CuGaSnSe4 (I-4, #82) was studied in DFT-HSE06, where its computed least direct gap equals 1.55 eV, its computed band gap with spin-orbit coupling equals 1.46 eV, its density equals 5.29 g/cm³ and its energy above competing phases equals 5 meV/atom. Experiment gives CuGaSnSe4 (tetragonal) a band gap of 1.42 eV and a density of 5.42 g/cm³ (calculated from X-ray cell).
Within DFT-HSE06, Cu2GeTe3 (Cc, #9) is found to have a computed least direct gap of 0.28 eV and a computed band gap with spin-orbit coupling of 0.00 eV.
LaAsO3 (P21/m) was studied in DFT-HSE06, where its computed least direct gap equals 3.96 eV.
calcite LuBO3 (R-3c, #167) was studied in r2SCAN+rVV10, where its computed least direct gap equals 6.08 eV.
Rb2GeTe3O12 (R-3m, #166) was studied in DFT-HSE06, where its computed least direct gap equals 2.84 eV.
Pr3Si2S8Cl (C2/c, #15) was studied in DFT-HSE06 (remark: 4f levels left out), where its computed least direct gap equals 3.73 eV and its computed band gap with spin-orbit coupling equals 3.69 eV.
Within DFT-HSE06, Zn4SeS3 (P-43m) is found to have a computed least direct gap of 3.03 eV.
Within DFT-HSE06, CF4 (C2/c, #15) is found to have a computed least direct gap of 12.22 eV.
Within DFT-HSE06, PdAs2O6 (P-31m) is found to have a computed least direct gap of 3.53 eV.
Cu2CdSnTe2S2 (C2, #5) was studied in DFT-HSE06, where its computed least direct gap equals 0.87 eV and its computed band gap with spin-orbit coupling equals 0.77 eV.
β-AgAlO2 was studied in DFT-HSE06, where its computed least direct gap equals 2.60 eV, its computed band gap with spin-orbit coupling equals 2.34 eV, its density equals 5.39 g/cm³ and its energy above competing phases equals 43 meV/atom. Measurements on it find a band gap of 2.83 eV.
Within DFT-HSE06, FeIn(BO3)2 (R-3, #148) is found to have a computed least direct gap of 3.73 eV and a computed band gap with spin-orbit coupling of 3.72 eV.